Calculated properties

CdIn2Se4 [I-42m] by RPBE → atomic volume 31.8 Å³/atom
VTaGe2Si2 [C2, monoclinic] by vdW-DF-cx → atomic volume 14.7 Å³/atom
ZrSiO4 (zirconium orthosilicate) [P-4m2, tetragonal] by MACE-MPA-0 (machine-learned potential) → atomic volume 10.6 Å³/atom; vs experimental value: ZrSiO4 (I41/amd): volume = 10.94 Å³/atom (diffraction)
RuSbBr6 [P-31m, trigonal] by PBE+D3(BJ) → atomic volume 30.8 Å³/atom
VCl3 [R-3] by rVV10 (remark: not the ground state) → atomic volume 22.4 Å³/atom; vs experimental value: volume = 22.62 Å³/atom (diffraction)
Ta3NbO10 [Pmm2, orthorhombic] by PET-MAD-S 1.6 (machine-learned potential) → atomic volume 12.4 Å³/atom
R8 germanium, -1.5% biaxial strain in the (11-20) plane by PET-OMat-S (machine-learned potential) → atomic volume 21.2 Å³/atom; vs experimental value: unstrained Ge (Fd-3m): volume = 22.64 Å³/atom (298 K, diffraction)
Ta2Cu [P4/mmm] by PW91 → atomic volume 18.0 Å³/atom
NiCu7 [Fm-3m, cubic], -1% biaxial strain in the (001) plane by PET-OMat-S (machine-learned potential) → atomic volume 11.5 Å³/atom
ZnSe (zinc(II) selenide) [P6_222, hexagonal] by PBE+D3(BJ) → atomic volume 20.4 Å³/atom; vs experimental value: ZnSe (F-43m): volume = 22.76 Å³/atom (diffraction)
PbBiO2Cl [Cmcm, orthorhombic], -2% biaxial strain in the (100) plane by PBEsol → atomic volume 18.6 Å³/atom; vs experimental value: unstrained PbBiO2Cl (Cmcm): volume = 19.49 Å³/atom (diffraction)
Sn2Ge3Si3 [Cm, monoclinic], +0.8% uniaxial strain along [001] by GFN1-xTB (tight binding) → atomic volume 25.0 Å³/atom
NbP [P-6m2] by PBEsol → atomic volume 15.6 Å³/atom
CuH [P63mc], -1% biaxial strain in the (10-10) plane by PBEsol → atomic volume 7.7 Å³/atom; vs experimental value: unstrained CuH (P63mc): volume = 8.36 Å³/atom (diffraction)
Hg5SSe2Te2 [R3m] by Stillinger-Weber (force field) → atomic volume 29.6 Å³/atom
ZnTe (zinc telluride) [P6_422, hexagonal] by bond-order (force field) (remark: doubtful: it relaxed to a cell whose proportions differ from the given one's by over 8%) → atomic volume 24.6 Å³/atom; vs experimental value: ZnTe (F-43m): volume = 28.22 Å³/atom (diffraction)